Computed values

Within DFT-r2SCAN, half-Heusler TiPtGe (+2.4% (110) biaxial strain, out-of-plane dimension fixed) is found to have a calculated band-gap energy of 0.95 eV.

Within DFT-HSE06, Ag2 S2 Sr1 in I4/mmm, No. 139 is found to have a calculated band-gap energy of 1.55 eV.

Within DFT-HSE06, Cd1 Te5 Zn4 in R-3m, No. 166 is found to have a calculated band-gap energy of 0.00 eV.

Within DFT-HSE06, Cd3 S6 Te2 Zn5 in P3m1, No. 156 (under biaxial strain of +0.8% in the (0001) plane) is found to have a calculated band-gap energy of 1.20 eV.

Al2 Ba1 O6 Zr1 in P21/c, No. 14 (under biaxial strain of +1.2% in the (001) plane) was studied in HSE06@PBE, where its calculated band-gap energy equals 5.76 eV.

Within DFT-PBEsol, Co1 Ge4 Ni4 Ru2 in P3m1, No. 156 is found to have a calculated band-gap energy of 0.00 eV.

Within DFT-HSE06, Ba3MnSb2O6 in P-3m1 (at 9 GPa) is found to have a calculated band-gap energy of 0.00 eV.

LaAg5Se4 in C2/m (-1.6% biaxial strain in the (100) plane) was studied in DFT-HSE06, where its calculated band-gap energy equals 0.46 eV.

Experimentally, As1 Nb1 (I41md) has a band gap of 0 eV (metallic, no gap). As1 Nb1 in I41md, No. 109 was studied in rSCAN, where its calculated band-gap energy equals 0.00 eV.

Within DFT-HSE06, Ag1 Al4 Cu2 Ir1 in P3m1, No. 156 is found to have a calculated band-gap energy of 0.00 eV.

Hf2Sn2S5Se3 in Pm (on the lattice of Hf2Ti2S5Se3) was studied in r²SCAN+D3(BJ) (remark: doubtful: the gap is so narrow that the bands may be crossed or inverted), where its calculated band-gap energy equals 0.13 eV.

As measured, Cu2 Ga1 In1 Te4 (alloy, I-42d) has a band gap of 1.27 eV (film, optical absorption). Within PBEsol+D3(BJ), Cu2 Ga1 In1 Te4 in Pmm2, No. 25 is found to have a calculated band-gap energy of 0.00 eV.

Co1 Fe4 Ni2 in Fmm2, No. 42 (under biaxial strain of +2% in the (001) plane) was studied in DFT-HSE06, where its calculated band-gap energy equals 0.00 eV.

Within r²SCAN+rVV10, Ti4CuNi in P4/mmm (at 2 GPa) is found to have a calculated band-gap energy of 0.00 eV.

Sn2Pb2SeTe3 in Cmmm (at 3 GPa) was studied in HSE03, where its calculated band-gap energy equals 0.00 eV.

Within r²SCANh, Cd1 Mg2 S4 Zn1 in P3m1, No. 156 (ordered P3m1 structure with 20% unlike-atom pairs) is found to have a calculated band-gap energy of 3.08 eV.

Within DFT (LDA), Cs2 O6 Pt1 Te1 in P-3m1, No. 164 is found to have a calculated band-gap energy of 2.89 eV.

GeC2P4 in Pn-3m was studied in DFT-HSE06, where its calculated band-gap energy equals 0.00 eV.

As3 Cs1 Mg2 Pb2 in Pmmm, No. 47 was studied in DFT-HSE06, where its calculated band-gap energy equals 0.00 eV.

Co7 Ni3 in C2/m, No. 12 (same cell size and shape as Ni3Cu7) was studied in DFT-PBEsol, where its calculated band-gap energy equals 0.00 eV.

Ni2 Ti1 in Fd-3m, No. 227 was studied in DFT-PBEsol, where its calculated band-gap energy equals 0.00 eV.

Within DFT-HSE06, Cd3 Se1 Te2 in I-4m2, No. 119 is found to have a calculated band-gap energy of 1.44 eV.

In the lab, Te5 Zr1 (Cmcm) shows an optical gap of 0.03 eV (single crystal, 3e+16 carriers per cm³, low-carrier sample A, absorption onset well above the 6 meV band gap, optical conductivity). Within DFT-PBEsol, Te5 Zr1 in Cmcm, No. 63 is found to have a calculated band-gap energy of 0.00 eV.

Within LMBJ, Ba1 Ca1 Pb1 in Pnma, No. 62 (under biaxial strain of -1.5% in the (100) plane) is found to have a calculated band-gap energy of 0.46 eV.